DFT results

compound & space group & case & functional & result & lab value \\
\hline
MgO (magnesia) & P4$_{2}$/mnm, #136 & in the unit cell of ZnO & BLYP & calculated band-gap energy 3.4 eV & unstrained MgO (Fm-3m): band gap 7.8 eV (direct) \\
Ruddlesden-Popper strontium orthotitanate & I4/mmm, #139 & - & DFT-LDA & volume 13 Å3/atom & volume 13.58 Å³/atom (diffraction) \\
yellow-phase CsSnI3 & Pnma & - & DFT (PBEsol) & mass density 4.906 g/cm3; mean nearest-neighbour distance 3.244 Å; lattice constant a 10.39 Å; lattice parameter b 4.690 Å; unit-cell parameter c 17.57 Å; average Sn-site bond length (6 nearest neighbors) 3.180 Å & a = 10.35, b = 4.763, c = 17.684 Å (300 K, X-ray diffraction, on the paper's own axes) \\
SiTeO$_{4}$ & Cmmm, #65 & - & DFT (r2SCAN) & effective mass of electrons 0.96 m0 & - \\